1. Sc2FeSn6 [Cmmm]: r²SCAN mean atomic volume 23.0 A^3/atom
2. Au₄Sr₃Zn₂ [C2/m, #12]: r²SCAN mean atomic volume 24.5 A^3/atom
3. Al₅As₃S₃ [Pmm2, #25]: r²SCAN mean atomic volume 22.9 A^3/atom
4. AgAlCaF₆ [P3̄1c, #163]: r²SCAN mean atomic volume 13.3 A^3/atom
5. BiSnSr₄ [P4/mmm, #123]: r²SCAN mean atomic volume 42.3 A^3/atom
6. F₆Li₃Pd [R3̄, #148]: r²SCAN mean atomic volume 11.1 A^3/atom
7. In₂Ir₂Sr [I4/mmm, #139]: r²SCAN mean atomic volume 22.5 A^3/atom
8. C26H38Ge2N4 [P-1]: r2SCAN+rVV10 mean atomic volume 9.1 A^3/atom
9. AgPd₅Sc₆ [Immm, #71]: r²SCAN mean atomic volume 18.2 A^3/atom
10. Sn₃Sr₄Tl [Pmm2, #25]: r²SCAN mean atomic volume 35.2 A^3/atom
11. radium [Im3̄m, #229]: r²SCAN mean atomic volume 72.7 A^3/atom; vs experiment: volume 68.22 Å³/atom (diffraction)
12. AsRhSb [P2₁/c, #14]: r²SCAN mean atomic volume 19.7 A^3/atom